Computed values

PBEsol+SOC predicts that the (001) face of tetragonal Ni8Al in I4/mmm, no. 139 (3.5 Å film) has a calculated bandgap energy of 0.0 eV.
HSE06 hybrid DFT gives the (11-20) face of rhombohedral BaCaIrGa in R3m, no. 160 (6.5 Å film) a calculated bandgap energy of 0.0 eV.
HSE06 hybrid DFT predicts that the (11-20) surface of PdAuNiSn2 in P3m1 (8.7 Å film) has a calculated bandgap energy of 0.0 eV.
HISS+SOC predicts that the (110) surface of half-Heusler TiIrAs in F-43m (6.2 Å film) has a calculated bandgap energy of 0.4 eV.
HSE06 hybrid DFT predicts that the (110) face of tetragonal Al2SiS in I-42d, no. 122 (15.7 Å film) has a calculated bandgap energy of 1.2 eV.
HSE06 hybrid DFT gives the (001) face of orthorhombic LaSn in Cmcm, no. 63 (6.6 Å film) a calculated bandgap energy of 0.0 eV.
HSE06 hybrid DFT gives the (10-10) face of rhombohedral ZrPd4Al3 in R-3m, no. 166 (5.0 Å film) a calculated bandgap energy of 0.0 eV.
DFT (PBEsol) gives the (110) surface of Ti5Mn4Cu in P4/mmm (6.3 Å film) (remark: doubtful) a calculated bandgap energy of 0.0 eV.
PBEsol+DMFT gives cubic Ni3W in Pm-3m, no. 221 a calculated bandgap energy of 0.0 eV.
HSE06 hybrid DFT gives tetragonal LaNiAs2 in P4/nmm, no. 129 a calculated bandgap energy of 0.0 eV.
HSE06 hybrid DFT gives the (010) face of monoclinic ordered Hf1.5Zr0.5CN in C2/m, no. 12 (6.5 Å film) a calculated bandgap energy of 0.0 eV.
HSEsol predicts that the (001) face of FeB-type zirconium monogermanide (10.7 Å film) has a calculated bandgap energy of 0.0 eV. Experimentally, bulk ZrGe (Pnma) has a band gap of 0 eV (metallic, no gap).
HISS predicts that the (001) face of monoclinic KGaSe2 in C2/c, no. 15 (5.4 Å film) has a calculated bandgap energy of 3.8 eV.
DFT-LDA predicts that the (100) surface of IrSn4 in P4/nbm (6.3 Å film) has a calculated bandgap energy of 0.0 eV. As measured, bulk IrSn4 (I41/acd) has a band gap of 0 eV (a metal, no gap).
HSE06 hybrid DFT gives CaCu4P2 in P42/mnm a calculated bandgap energy of 0.0 eV.
HSE06 hybrid DFT gives a (10-11)-oriented slab of Ir3Sn4 (about 7 Å thick) a calculated bandgap energy of 0.0 eV.